Simulation summary

PdSe (space group P6_3/mmc, No. 194)
functional: PET-OMAD-S (machine-learned potential)
volume: 18 Å3/atom
experiment: PdSe (P42/mbc): volume 19.50 Å³/atom (153 K, diffraction)

GeBi4Te7 (space group P-3m1, No. 164), +1.5% biaxial strain in the (0001) plane
functional: LDA
E_strain: 3.153 meV per atom
average of the two in-plane principal stresses (tension taken as positive): 1.045 GPa

Pt3PdSi4 (space group Pm, No. 6), -1.5% uniaxial strain along [100]
functional: PBE
average DOS within approximately ±0.2 eV of the Fermi level: 0.230 states/eV per atom

RuCu2Co2 (space group I4/mmm)
functional: MACE-MPA-0 (machine-learned potential)
bulk modulus: 186 GPa